Simulation summary

tetragonal CrTaO4 (chromium tantalate) in #109, (110) face, 9.3 Å film
functional: PBE+U
largest spin moment on one atom: 2.938 μB

rhombohedral YRbF4 in #166, Zr_Y center, 1 in 4
functional: PBEsol
remark: doubtful
largest spin moment on one atom: 0.752 μB

BiSbBr6 in R3, Si substituting for Bi, 1 in 4
functional: LDA
largest spin moment on one atom: 0.397 μB

hexagonal YN (yttrium mononitride) in #194, C_N center, 1 in 24
functional: r2SCAN
remark: doubtful
largest spin moment on one atom: 0.542 μB

rhombohedral LiNO3 (lithium nitrate) in #167, N_Li^{0} center, 40-atom cell
functional: PBEsol
remark: doubtful
largest spin moment on one atom: 1.345 μB

Ba3Hf2TiO9 in P-3m1, neutral Ba vacancy (site 1 of 2), 30-atom cell
functional: BLYP
largest spin moment on one atom: 0.278 μB

molybdenite (molybdenum disulphide) in #194, Mo_i^{0} center, 24-atom cell
functional: LDA
largest spin moment on one atom: 0.000 μB

cubic CoCs3F6 in #225, (110) face, 6.8 Å film
functional: PBE
remark: not the ground state
largest spin moment on one atom: 2.949 μB

orthorhombic NaFeF3 (sodium iron trifluoride) in #63
functional: PBE
largest spin moment on one atom: 3.410 μB
experimental value: NaFeF3 (Pnma): ordered moment 4.25 μB (for Fe, at 2 K, by neutron diffraction, on a powder)

Ca2ZnCoSi4O12 in C2
functional: PBEsol
largest spin moment on one atom: 2.500 μB
energy of mixing from CaCoSi2O6 and CaZnSi2O6 in the C2/c structure: 5.825 meV/atom

TiTaO4 in Cmmm
functional: RPBE
largest spin moment on one atom: 0.598 μB

monoclinic MnPSe3 (manganese phosphorus triselenide) in #12
functional: r2SCAN+rVV10
remark: not the ground state
largest spin moment on one atom: 4.428 μB
experimental value: MnPSe3 (R-3): ordered moment 4.67 μB (for Mn, give or take 0.15, at 15 K, by neutron total scattering, on a powder)